Computed values

NaNbSe₂ (P6₃/mmc) by r²SCAN+rVV10 → average volume per atom 20 Å³ per atom [observed: volume 20.10 Å³/atom (diffraction)]
KAg₃S₂ (C2/m) by r²SCAN+rVV10 → average volume per atom 22 Å³ per atom
Bi2Si3O9 (R3) by DFT (PBE) → average volume per atom 18 Å³ per atom
TiCo₂Si₂ (I4/mmm) by r2SCAN meta-GGA → average volume per atom 13 Å³ per atom
SrNiPd₄Sb₃ (Cmcm) by r2SCAN meta-GGA → average volume per atom 21 Å³ per atom
CrSCl (Imma) by r²SCAN+rVV10 → average volume per atom 20 Å³ per atom
VOs (Pm3̄m) by r2SCAN meta-GGA → average volume per atom 14 Å³ per atom
CaGaGe (P6₃/mmc) by r2SCAN meta-GGA → average volume per atom 22 Å³ per atom [observed: volume 22.31 Å³/atom (diffraction)]
TiHCl (R-3m) by r²SCAN+rVV10 → average volume per atom 13 Å³ per atom
CsHgSe (Cm) by HSEsol → average volume per atom 42 Å³ per atom
LiAuF₄ (C2/m) by HSE06 hybrid DFT → average volume per atom 13 Å³ per atom [observed: LiAuF4 (C2/c): volume 12.22 Å³/atom (diffraction)]
RhSn4 (C2/m) by r2SCAN meta-GGA → average volume per atom 24 Å³ per atom
CrFeCoSi (F-43m) by DFT (PBE) → average volume per atom 11 Å³ per atom
Rb2LiScI6 (I4/m) by r²SCAN+rVV10 → average volume per atom 38 Å³ per atom
Rb₄Fe₄O₇F₂ (P321) by r2SCAN meta-GGA → average volume per atom 19 Å³ per atom
SrCaSi2N4 (Pc) by r2SCAN meta-GGA → average volume per atom 13 Å³ per atom
Cs₂RuH₆Te (Imm2) by r2SCAN meta-GGA → average volume per atom 20 Å³ per atom
SrEuSe2 (R-3m) by r²SCAN+rVV10 → average volume per atom 29 Å³ per atom
PaNiP (P6̄m2) by r2SCAN meta-GGA → average volume per atom 17 Å³ per atom
CsNbF6 (F-43m) by HSE06 hybrid DFT → average volume per atom 26 Å³ per atom [observed: CsNbF6 (R-3): volume 18.22 Å³/atom (diffraction)]
Ba₂Cd₃Al (Pma2) by r²SCAN+rVV10 → average volume per atom 30 Å³ per atom
Ti2S2F (I4/mmm) by DFT (PBE) → average volume per atom 15 Å³ per atom
MnCoIrGe (R3̄m) by r2SCAN meta-GGA → average volume per atom 13 Å³ per atom
Ca6Cu2Sn2Se9 (R-3m) by r2SCAN meta-GGA → average volume per atom 25 Å³ per atom